CoCu in P6₃/mmc, (0001)-plane biaxial strain: +1.5%, cell clamped out of plane by GGA-PBEsol => magnetization M 0.78 μ_B/atom
CsAuBr₂Cl in Cm by GGA-PBEsol => hole eff. mass (directional harmonic avg.) 0.104 m_e
zinc-blende HgSe in F4̄3m by SevenNet-0 (machine-learned potential) => bulk modulus B 42 GPa [observed: bulk modulus 51.7 GPa (zincblende)]
ordered Sc₀.₇₅Al₀.₂₅N in Cmmm by PET-OMat-S (machine-learned potential) => formation energy per atom -1.71 eV atom⁻¹
Ge₂SiC in P6̄m2, at p = 1 GPa by GFN1-xTB (tight binding) => lowest optical phonon frequency at Γ (imaginary shown as negative) -200.2 cm^-1
Cu₃Mn₃AsSb₂ in P3m1 by GGA-PBE => magnetization M 1.44 μ_B/atom
RuPb2TaO6 in Fm-3m, -3% biaxial strain in the (111) plane, other dimensions held by GGA-PBE => mean NN distance 2.131 angstrom, minimum distance from Pb to its nearest neighbors 2.767 angstrom, distance from Pb to its farthest first-shell neighbor 2.841 angstrom
ordered Ga₀.₅Al₀.₅Sb in P4̄m2, at p = 4 GPa by PET-OMAD-S (machine-learned potential) => lowest optical phonon frequency at Γ (imaginary shown as negative) 47.45 cm^-1
ordered W₀.₂Mo₀.₈As₀.₈P₀.₂ in Cm, (001) in-plane biaxial strain of +2.4% by LDA => DOS within ~0.2 eV of E_F 0.470 states/eV per atom, E(ε) − E(0) 23.48 meV per atom, mean biaxial stress (tension positive) 9.628 GPa
InS, 2D form, uniaxial strain ε_xx = +2.4%, x ∥ shortest lattice vector by GGA-PBEsol => conduction-band effective mass 0.23 m_e
Na₂PbGeS₄ in C2/m by GGA-PBEsol => lowest optical phonon frequency at Γ (imaginary shown as negative) 61.96 cm^-1
ordered MoS₀.₅SeTe₀.₅ in P3m1, under uniaxial strain of -1.5% in the [0001] direction by B3LYP => calculated E_g (direct) 1.612 eV
KMgP in P4/nmm by RPBE => volume 26.5 Å³/atom
double perovskite Cs₂AgSbCl₆ in Fm3̄m by PET-OMAD-S (machine-learned potential) => volume 29.6 Å³/atom [observed: volume 30.32 Å³/atom (213 K, diffraction)]
PtRu₃Ge₂Si₂ in Amm2 by GGA-PBEsol (remark: doubtful: it includes the strain energy of another functional's geometry) => formation energy per atom -0.34 eV atom⁻¹
Sr₃MnNiO₆ in C2/c by r²SCAN => largest single-site spin moment (m_max) 3.670 Bohr magnetons
Cs6FeNiO5 in Cm by PBE+U => largest single-site spin moment (m_max) 3.650 Bohr magnetons
Y₂PtPdBi₂ in R3m by GGA-PBEsol => unit-cell edge length a 4.696 angstrom, unit-cell edge length c 22.96 angstrom, density ρ 10.19 g/cm^3, mean NN distance 2.864 angstrom
Cd2Be3S4Te in R3m by GGA-PBE => density ρ 4.159 g/cm^3, mean NN distance 2.255 angstrom, unit-cell edge length a 3.780 angstrom, unit-cell edge length c 49.14 angstrom, Be-site bond length averaged over the 4 nearest neighbours 2.251 angstrom
PbAs₂Nb₂O₉ in I4/mmm by MACE-MPA-0 (machine-learned potential) => formation energy per atom -1.90 eV atom⁻¹
MgGeSi₂N₄ in I4̄ by LDA => formation energy per atom -0.94 eV atom⁻¹
MgZnSnO₄ in Imma by SevenNet-l3i5 (machine-learned potential) => lowest optical phonon frequency at Γ (imaginary shown as negative) 111.4 cm^-1
GeSSe, 2D form, constrained to the SnSSe lattice by GGA-PBE => electron affinity (EA) 6.19 eV
Cd₃SeTe₂ in P6̄m2 by GGA-PBEsol => formation energy per atom -0.25 eV atom⁻¹